Simulation summary

DFT-PBE predicts that GeSi3 (space group P21/m) has an average volume per atom of 21.2 Å3/atom.
DFT-PBEsol predicts that TaNbC2 (space group P4/mmm) has an average volume per atom of 11.0 Å3/atom.
PBE+D3(BJ) gives CdI2-type PtSe2 an average volume per atom of 19.7 Å3/atom. Experiment gives PtSe2 (P-3m1) a volume of 20.18 Å³/atom (diffraction).
rigid-ion Morse (force field) predicts that Ba4Si3GeO12 (space group P1) has an average volume per atom of 16.8 Å3/atom.
SevenNet-0 (machine-learned potential) predicts that Zr2NbMn8Al (space group P3m1) has an average volume per atom of 13.6 Å3/atom.
r2SCAN+rVV10 predicts that A7 P (space group R-3m) has an average volume per atom of 15.8 Å3/atom. In the lab, P (Cmce) shows a volume of 19.03 Å³/atom (293 K, diffraction).
MACE-MPA-0 (machine-learned potential) gives NaLaZrTiO6 (space group P2/m) an average volume per atom of 12.9 Å3/atom.
DFT-r2SCAN predicts that popovite (Cu5As2O10) (remark: doubtful) has an average volume per atom of 11.5 Å3/atom.